First-principles data

Formula, Symmetry, System, Functional, Remark, Highest optical phonon frequency at Γ [cm⁻¹], measured
NiPdAg2O4, No. 10, -, DFT (PBEsol), without LO-TO splitting, 633, -
2H-NbS2, P63/mmc, "+3% uniaxial strain along [11-20], other dimensions held", HSE06+D3(BJ), without LO-TO splitting, 425, "unstrained NbS2 (3-layer polytype, R3m): highest zone-centre phonon 450 cm⁻¹ (Raman spectroscopy)"
ZrCr2Mn, F-43m, -, r2SCAN meta-GGA, without LO-TO splitting, 271, -
CuBiOTe, P4/nmm, +0.75% uniaxial strain along [100], r2SCAN meta-GGA, without LO-TO splitting, 371, -
PtB, No. 63, -, HISS, without LO-TO splitting, 727, -
CoZn, No. 221, -, optPBE-vdW, without LO-TO splitting, 248, -
Sr3Sc2O6, No. 139, "(001) biaxial strain, ε = +2.4%", DFT (PBEsol), without LO-TO splitting, 690, -
Ti2Ag, No. 139, -, PET-OMAD-S (machine-learned potential), without LO-TO splitting, 283, -
Cu6In2N, No. 225, -, r2SCAN meta-GGA, doubtful: two programs disagree under PBEsol; without LO-TO splitting, 378, -
AlZr2Au3, No. 123, -, vdW-DF-cx, without LO-TO splitting, 244, -
HgZn2Te3, No. 156, "[1-100], [11-20] shear strain component = +1.2%", DFT (PBEsol), without LO-TO splitting, 185, -
In4HgSeTe2, No. 10, -, DFT (PBEsol), without LO-TO splitting, 125, -
ordered RbCd0.5Zn0.5As, No. 187, -, BEEF-vdW, without LO-TO splitting, 193, -
Al2B2NAs3, No. 8, -, r2SCAN meta-GGA, without LO-TO splitting, 1073, -
Sc4Te3, R-3m, on the lattice of Sc4Se3, rVV10, without LO-TO splitting, 308, -
VTaNbC3, P-3m1, -, DFT (PBEsol), without LO-TO splitting, 692, -
CaCuTeF, P4/nmm, -, HSE06 hybrid DFT, without LO-TO splitting, 281, -
Hg3S2Te, No. 44, -, r2SCAN meta-GGA, without LO-TO splitting, 263, -
Hg3ZnSTe3, R3m, +2.4% biaxial strain in the (11-20) plane, Stillinger-Weber (force field), without LO-TO splitting, 371, -
InGa5Sb6, P3m1, -2% biaxial strain in the (10-10) plane, PET-OMat-S (machine-learned potential), without LO-TO splitting, 214, -
CaHg2Zn2Te5, No. 160, -, PET-MAD-S 1.6 (machine-learned potential), without LO-TO splitting, 232, -
Sc2CuAgSn2S6, Cm, -1% uniaxial strain along [100], r2SCAN meta-GGA, without LO-TO splitting, 354, -
Ti2Au, No. 139, -, EAM (force field), doubtful: it relaxed to a cell whose proportions differ from the given one's by over 8%; without LO-TO splitting, 232, -
IrAgCuAl, No. 216, -, PET-OMat-S (machine-learned potential), without LO-TO splitting, 268, -
Ca2ScAgO4, No. 123, -, MACE-MPA-0+D3(BJ) (machine-learned potential), without LO-TO splitting, 761, -
Ru3Zn, No. 187, -, r2SCAN meta-GGA, without LO-TO splitting, 279, -
Pd3Sn, Pmmn, -, DFT (PBEsol), without LO-TO splitting, 211, -
GeSn6C, No. 156, "(0001) biaxial strain, ε = -1.2%", r2SCAN meta-GGA, without LO-TO splitting, 516, -
ScIrRhSi2, No. 119, -, r2SCAN meta-GGA, without LO-TO splitting, 532, -
matlockite-type BaFCl, No. 129, "[001], [110] shear strain component = +2.4%", HSE06 hybrid DFT, without LO-TO splitting, 279, -
PrMnSi, No. 129, in the unit cell of PrRhSi, DFT (PBEsol), without LO-TO splitting, 361, -
Cr3C, Immm, -, r2SCAN meta-GGA, without LO-TO splitting, 732, -